Computed values

| formula | symmetry | case | method | remark | highest-frequency Γ mode without LO–TO splitting [cm^-1] | observed |
|---|---|---|---|---|---|---|
| gamma-molybdenum monocarbide | P-6m2 | - | PBEsol | without LO-TO splitting | 615 | - |
| 2H-tungsten(IV) selenide | - | (0001) plane strained biaxially by +1.5% | PBE+D3(BJ) | without LO-TO splitting | 301 | unstrained WSe2 (P63/mmc): highest zone-centre phonon 310 cm⁻¹ (resonant Raman scattering) |
| rhombohedral ordered HgS0.6Se0.4 | R3m | - | Stillinger-Weber (force field) | without LO-TO splitting | 342 | - |
| trigonal palladium thiophosphate (Pd3P2S8) | P-3m1 | +1.5% [1-100] uniaxial strain | PBE+D3(BJ) | without LO-TO splitting | 700 | unstrained Pd3P2S8 (P-3m1): highest zone-centre phonon 720 cm⁻¹ (Raman) |
| monoclinic RuMn3O8 | Pm | - | MACE-MPA-0 (machine-learned potential) | not the ground state; without LO-TO splitting | 522 | - |
| orthorhombic CaPbZr2O6 | Pmm2 | - | SevenNet-0 (machine-learned potential) | without LO-TO splitting | 769 | - |
| rhombohedral AGS (AgGaS2) | R3m | - | PBEsol | without LO-TO splitting | 370 | AgGaS2 (I-42d): highest zone-centre phonon 368.3 cm⁻¹ (E(TO) mode) |
| IrPtAl2 | P4/mmm | +1% biaxial strain in the (001) plane | PBE | without LO-TO splitting | 380 | - |
| trigonal Hg8S3Se3Te2 | P3m1 | - | PET-OMat-S (machine-learned potential) | without LO-TO splitting | 237 | - |
| rock-salt HfN | Fm-3m | +1.2% biaxial strain in the (001) plane | PET-OMat-S (machine-learned potential) | without LO-TO splitting | 485 | - |
| ScInN2 | P4/mmm | - | PBE | without LO-TO splitting | 492 | - |
| ZrTi7N8 | C2/m | - | GFN1-xTB (tight binding) | without LO-TO splitting | 491 | - |
| SnS2 | I-42d | - | PBE+D3(BJ) | without LO-TO splitting | 342 | SnS2 (P-3m1): highest zone-centre phonon 339 cm⁻¹ (single crystal, room-temperature far-infrared reflectivity) |
| orthorhombic Ag2CuSn | Pmm2 | - | SevenNet-l3i5 (machine-learned potential) | without LO-TO splitting | 152 | - |
| tetragonal rutile stannic oxide | - | +1.5% [001] uniaxial strain | LDA | without LO-TO splitting | 746 | unstrained SnO2 (rutile, P42/mnm): highest zone-centre phonon 782 cm⁻¹ (single crystal, B2g, Raman active) |
| β-indium(II) selenide | P6_3/mmc | - | rev-vdW-DF2 | without LO-TO splitting | 219 | highest zone-centre phonon 227 cm⁻¹ (micro-Raman at room temperature) |
| monoclinic ReWMoO9 | P2/m | - | PET-OMat-S (machine-learned potential) | without LO-TO splitting | 903 | - |
| CaCdSi2O6 | C2/c | - | SevenNet-l3i5 (machine-learned potential) | without LO-TO splitting | 1015 | - |
| hexagonal MgTaHg6 | P-6m2 | - | PET-OMat-S (machine-learned potential) | without LO-TO splitting | 200 | - |
| orthorhombic PbGeO2 | Cmc2_1 | - | PBEsol | without LO-TO splitting | 594 | - |
| rhombohedral CuBiPI | R3m | - | PBEsol | without LO-TO splitting | 271 | - |
| trigonal titanium(IV) sulfide (TiS2) | P-3m1 | (0001) plane strained biaxially by +1.5% | PBE+D3(BJ) | without LO-TO splitting | 369 | - |
| tetragonal Mg2HgZnO4 | P4mm | - | PBEsol | without LO-TO splitting | 556 | - |
| orthorhombic Pt3Fe2Ni | Pmm2 | - | MACE-MPA-0 (machine-learned potential) | without LO-TO splitting | 210 | - |
| orthorhombic La4N2Te3 | Pnnm | - | PBE | without LO-TO splitting | 474 | - |
| 2H-elemental silicon | - | - | optB86b-vdW | without LO-TO splitting | 502 | highest zone-centre phonon 516 cm⁻¹ (4-layer polytype, powder, Raman at room temperature) |
| Ge3Sn3C2 | R3m | - | PET-OMat-S (machine-learned potential) | without LO-TO splitting | 741 | - |
| WMo2Si6 | C222 | +1% uniaxial strain along [100] | PET-MAD-S 1.6 (machine-learned potential) | without LO-TO splitting | 417 | - |
| trigonal TaNbSi | P3m1 | - | PET-OMAD-S (machine-learned potential) | without LO-TO splitting | 457 | - |
| trigonal Ag2CeAs2 | P-3m1 | (10-10) plane strained biaxially by -1% | PET-OMat-S+D3(BJ) (machine-learned potential) | without LO-TO splitting | 193 | - |
| tetragonal scandium thiophosphate (ScPS4) | I-4 | - | PET-OMAD-S (machine-learned potential) | without LO-TO splitting | 537 | - |
| cubic ordered Al0.75Ga0.25N | Pm-3m | (001) plane strained biaxially by +1.5% | PBEsol | without LO-TO splitting | 692 | - |